First-principles data

1. ordered Cd<sub>0.2</sub>Hg<sub>0.2</sub>Zn<sub>0.6</sub>S<sub>0.6</sub>Te<sub>0.4</sub> (#8): r2SCAN+rVV10 average volume per atom 24.7 Å³ per atom
2. ordered Ba<sub>0.5</sub>Sr<sub>0.5</sub>PbO<sub>3</sub> (#44): hybrid DFT (HSE06) average volume per atom 15.1 Å³ per atom
3. AlGaSSe<sub>2</sub> (#9), -4.5% biaxial strain in the (001) plane: DFT-PBEsol average volume per atom 21.7 Å³ per atom
4. calcium gold copper silicide CaAuCuSi<sub>2</sub> (#119): DFT (r2SCAN) average volume per atom 17.4 Å³ per atom
5. TiRhAu (C2/c): PET-OMat-S (machine-learned potential) average volume per atom 15.8 Å³ per atom
6. rubidium scandium selenide RbScSe<sub>2</sub> (#166): DFT (r2SCAN) average volume per atom 27.6 Å³ per atom
7. MgCuO2 (Cmme), +3% uniaxial strain along [010]: SevenNet-0 (machine-learned potential) average volume per atom 9.8 Å³ per atom
8. Al<sub>2</sub>InBN<sub>4</sub> (#111), +1.2% uniaxial strain along [001]: DFT (r2SCAN) average volume per atom 10.3 Å³ per atom
9. strontium calcium gold phosphide SrCaAuP (#216): hybrid DFT (HSE06) average volume per atom 24.8 Å³ per atom
10. HgRb<sub>2</sub>GeSe<sub>4</sub> (#121), -1.5% biaxial strain in the (100) plane: DFT-PBEsol average volume per atom 28.3 Å³ per atom
11. ScIn2N3 (Immm): DFT-PBEsol average volume per atom 12.2 Å³ per atom
12. K2NiF4-type MgRb<sub>2</sub>F<sub>4</sub>, +3% uniaxial strain along [100]: AM05 average volume per atom 16.8 Å³ per atom
13. SrNi<sub>2</sub>Zn<sub>2</sub> intermetallic (#69): AM05 average volume per atom 17.1 Å³ per atom
14. hafnium selenide HfSe (#187): PET-OMat-S (machine-learned potential) average volume per atom 19.4 Å³ per atom
15. calcium lanthanum tantalum oxide Ca<sub>2</sub>LaTaO<sub>6</sub> (#148): DFT (r2SCAN) average volume per atom 14.5 Å³ per atom
16. WRb<sub>2</sub>O<sub>2</sub>F<sub>4</sub> (#12): vdW-DF2 average volume per atom 17.6 Å³ per atom
17. ordered In<sub>0.2</sub>Ga<sub>0.8</sub>P<sub>0.8</sub>Sb<sub>0.2</sub> (#8): N12 average volume per atom 22.3 Å³ per atom
18. MgYAlPb<sub>2</sub> intermetallic (#156): PET-OMat-S (machine-learned potential) average volume per atom 27.8 Å³ per atom
19. half-Heusler RhHfAs: PET-OMat-S (machine-learned potential) average volume per atom 18.7 Å³ per atom
20. Al3PAs2 (Imm2), -1.5% biaxial strain in the (001) plane: PET-OMat-S (machine-learned potential) average volume per atom 22.2 Å³ per atom
21. barium lanthanum gold oxide Ba<sub>2</sub>LaAuO<sub>6</sub> (#225): DFT-PBEsol average volume per atom 15.6 Å³ per atom
22. AlAu<sub>2</sub>BSe<sub>4</sub> (#82): DFT (LDA) average volume per atom 20.6 Å³ per atom
23. ordered Ga<sub>0.2</sub>Al<sub>0.8</sub>As (#160): GFN1-xTB (tight binding) average volume per atom 22.1 Å³ per atom
24. CsBrF<sub>6</sub> (#166): DFT (r2SCAN) average volume per atom 18.8 Å³ per atom; vs measured: CsBrF6 (R-3): volume 17.48 Å³/atom (diffraction)